Calculated properties

At the LDA level, B₂CoNi (space group P2₁/m) (-2.4% axial strain along [001] at fixed cross-section) shows a DOS within ~0.2 eV of E_F of 0.454 states/eV per atom.
According to PBE, niobium monocarbide (NbC) (space group Fm3̄m) (at the lattice parameters of HfC) has a DOS within ~0.2 eV of E_F of 0.426 states/eV per atom, a ⟨v_F⟩ of 7.239 10⁵ m/s, a G_VRH of 147.6 GPa, a VRH Young's modulus of 349.3 GPa, an elastic stiffness constant C11 of 387.3 GPa and an elastic stiffness constant C12 of 81.94 GPa. In experiments on unstrained NbC (Fm-3m), the Young's modulus is 580 GPa. In experiments on unstrained NbC (cubic, Fm-3m), the shear modulus is 200 GPa (293 K). In experiments on unstrained NbC (rock salt, Fm-3m), the C11 is 620 GPa (single crystal) and the C12 is 200 GPa (single crystal).
At the r2SCAN level, rock-salt lanthanum monotelluride shows a DOS within ~0.2 eV of E_F of 0.675 states/eV per atom, a ⟨v_F⟩ of 6.702 10⁵ m/s, a G_VRH of 23.40 GPa, a VRH Young's modulus of 61.89 GPa, an elastic stiffness constant C11 of 145.7 GPa and an elastic stiffness constant C12 of 14.35 GPa.
According to vdW-DF-cx, cubic SRO (space group Pm3̄m) (remark: not the ground state) has a DOS within ~0.2 eV of E_F of 0.565 states/eV per atom, a spin polarisation near the Fermi level of 6.47 % and a largest single-site spin moment (m_max) of 1.117 μB. Measurements on SrRuO3 (perovskite, Pnma) find an ordered moment of 1.4 μB (for Ru, neutron diffraction).
At the r2SCAN level, AuGa₃ (space group Pm3̄n) (remark: doubtful) shows a DOS within ~0.2 eV of E_F of 0.389 states/eV per atom.
At the PBEsol level, a sheet of TaSn3Se8 (+1% biaxial strain in its plane) (remark: doubtful) shows a DOS within ~0.2 eV of E_F of 0.247 states/eV per atom.
According to PBE, B2 AgMg has a DOS within ~0.2 eV of E_F of 0.286 states/eV per atom and a ⟨v_F⟩ of 12.87 10⁵ m/s.
According to PBEsol, CoRu (space group Pmm2) has a DOS within ~0.2 eV of E_F of 1.298 states/eV per atom, a spin polarisation near the Fermi level of -16.37 % and a largest single-site spin moment (m_max) of 0.899 μB.
At the PBEsol level, ordered In₀.₅Ga₀.₅Se (space group P4/mmm) shows a DOS within ~0.2 eV of E_F of 0.410 states/eV per atom, a G_VRH of 22.17 GPa, a VRH Young's modulus of 59.39 GPa, an elastic stiffness constant C11 of 91.36 GPa, an elastic stiffness constant C12 of 53.59 GPa and an elastic stiffness constant C13 of 39.04 GPa.
At the PBEsol level, HfO₆RuSr₂ (space group I4/m) shows a DOS within ~0.2 eV of E_F of 0.268 states/eV per atom, a spin polarisation near the Fermi level of -92.96 % and a largest single-site spin moment (m_max) of 1.383 μB.
At the PBEsol level, D019 Fe3Sn (space group P63/mmc) shows a DOS within ~0.2 eV of E_F of 0.659 states/eV per atom, a spin polarisation near the Fermi level of -1.16 % and a largest single-site spin moment (m_max) of 2.287 μB. Experiment gives it an ordered moment of 2.2 μB (for Fe, saturation magnetisation).
According to r2SCAN, hafnium mononitride (HfN) (space group Fm3̄m) (at the lattice parameters of TiN) has a DOS within ~0.2 eV of E_F of 0.240 states/eV per atom and a ⟨v_F⟩ of 12.98 10⁵ m/s.